DFT results

When FeGa in Pm-3m is calculated with PBEsol, the Debye temperature ΘD from the average sound velocity is 469.7 K.

When Ca2CN2H2 in P-3m1 is calculated with rev-vdW-DF2, the E_f is -0.83 eV per atom.

We ran HSE06 on Fe5CoPd3Pt in Pmm2 and found that its net spin moment is 1.93 μB/atom.

We ran HSE06+D3(BJ) on Zr4S5Te3 in Pm (remark: doubtful: it includes the strain energy of another functional's geometry) and found that its E_f is -1.51 eV per atom.

We ran HSE06 on AuCuO in P21/m ((100) in-plane biaxial strain of -1%) and found that its maximum first-shell bond length around oxygen is 2.057 Å.

When Al3NiRu in P3m1 is calculated with LDA, the N(E) within ~0.2 eV of EF is 0.604 states/eV per atom.

We ran r2SCAN on Si5GeC4 in Imm2 (+1% axial strain in the [100] direction) and found that its N(E) within ~0.2 eV of EF is 0.069 states/eV per atom, its E_strain is 1.053 meV atom⁻¹ and its σ_uniaxial (tensile > 0) is 3.084 GPa.

When orthorhombic BiNiO3 is calculated with r2SCAN (remark: doubtful: a missing or small moment may come from starting with too little spin, or none), the atomic volume is 11.1 Å3/atom.

When TiPtNiCd in I-4m2 is calculated with BEEF-vdW, the N(E) within ~0.2 eV of EF is 0.786 states/eV per atom and the avg. Fermi velocity vF is 1.694 10⁵ m/s.

When CH3BrClF in Pnma is calculated with rVV10, the wavenumber of the lowest-lying optical phonon at the Brillouin zone centre (negative if imaginary) is 36.56 cm^-1.

When TaW4Co4 in I4/mmm is calculated with r2SCAN, the D_calc is 15.71 g/cc, the mean nearest-neighbour (NN) spacing is 2.568 Å, the unit-cell parameter a is 8.364 Å, the c is 3.481 Å and the average distance from the Co site to its 8 nearest neighbors is 2.592 Å.

We ran GFN1-xTB (tight binding) on ZrPd8 in I4/mmm and found that its wavenumber of the lowest-lying optical phonon at the Brillouin zone centre (negative if imaginary) is 98.23 cm^-1.

When TiRh2Al5 in P2/m is calculated with r2SCAN+rVV10, the atomic volume is 14.5 Å3/atom.

We ran PBEsol on Cd2InBiO6 in R3 and found that its E_f is -1.20 eV per atom.

When KMgBiI6 in P312 ((0001) in-plane biaxial strain of +1%) is calculated with PET-OMAD-S (machine-learned potential), the atomic volume is 42.9 Å3/atom.

We ran HSE06 on BiTeS in C2/m (ε_biax = +2% in the (001) plane, all other strains zero) and found that its calculated band gap is 0.00 eV.

When Rb2CoF4 in I4/mmm (spins antiparallel between neighbouring (101) planes) is calculated with PBEsol, the net spin moment is 0.00 μB/atom.

As measured, C4H6N6O3 (C2/c) at ambient pressure has a volume of 9.76 Å³/atom (100 K, diffraction). We ran rVV10 on C4H6N6O3 in C2/c (at 4 GPa) and found that its atomic volume is 8.1 Å3/atom.

As measured, PdSe2 (Pbca) has a volume of 21.20 Å³/atom (diffraction). When PdSe2 in Pa-3 is calculated with TM, the atomic volume is 19.7 Å3/atom.

When Na4HgP2 in R-3m is calculated with PBEsol+D3(BJ), the orientationally averaged effective hole mass (harmonic average) is 0.731 m_e.

When Mn3Ge (Pm-3m) is measured, the ordered moment is 0.87 μB (powder, for Mn, saturation magnetisation per Mn). We ran GAM on L12 Mn3Ge and found that its N(E) within ~0.2 eV of EF is 1.191 states/eV per atom, its avg. Fermi velocity vF is 2.715 10⁵ m/s, its electron spin polarization in an energy window around EF is -56.66 % and its largest local spin magnetic moment μ_spin is 3.616 μ_B.

We ran r2SCAN on Ba2InGaO5 in Cm ((001) in-plane biaxial strain of +1%) and found that its unit-cell parameter a is 11.48 Å, its lattice parameter b is 4.271 Å, its c is 6.230 Å, its D_calc is 6.104 g/cc, its mean nearest-neighbour (NN) spacing is 2.102 Å and its d_min(Ga–first shell) is 1.829 Å.

When C20H8S2 in P21/c is calculated with rVV10 (remark: without LO-TO splitting), the highest optical phonon frequency at Γ is 3112 cm^-1.

When CePtPO in P4/nmm (under 4 GPa) is calculated with SevenNet-0 (machine-learned potential), the atomic volume is 16.2 Å3/atom.

We ran HSE06 on Cr2ZrTi2CP4 in Imm2 and found that its largest local spin magnetic moment μ_spin is 3.214 μ_B.

When AgCu in P4/mmm (+1% axial strain in the [100] direction) is calculated with r2SCAN, the N(E) within ~0.2 eV of EF is 0.273 states/eV per atom, the E_strain is 0.477 meV atom⁻¹ and the σ_uniaxial (tensile > 0) is 0.948 GPa.

As measured, unstrained YbAsO4 (I41/amd) has a volume of 12.64 Å³/atom (293 K, diffraction). We ran PBEsol on zircon-type YbAsO4 (+1.5% axial strain in the [001] direction) and found that its atomic volume is 12.6 Å3/atom.

We ran HSE12s on Cu2ZnGeTe4 in Ama2 and found that its calculated band gap is 0.00 eV.

When YNiAl4Ge2 in R-3m is calculated with r2SCAN+rVV10, the atomic volume is 18.3 Å3/atom.

When Ti6C in P-31m is calculated with r2SCAN+SOC, the atomic volume is 15.8 Å3/atom.

We ran PBEsol on MgBeZn2S4 in I-42m and found that its B0 is 77 GPa.

We ran PBEsol on TiFe3PtNi in Amm2 (remark: doubtful) and found that its net spin moment is 1.05 μB/atom.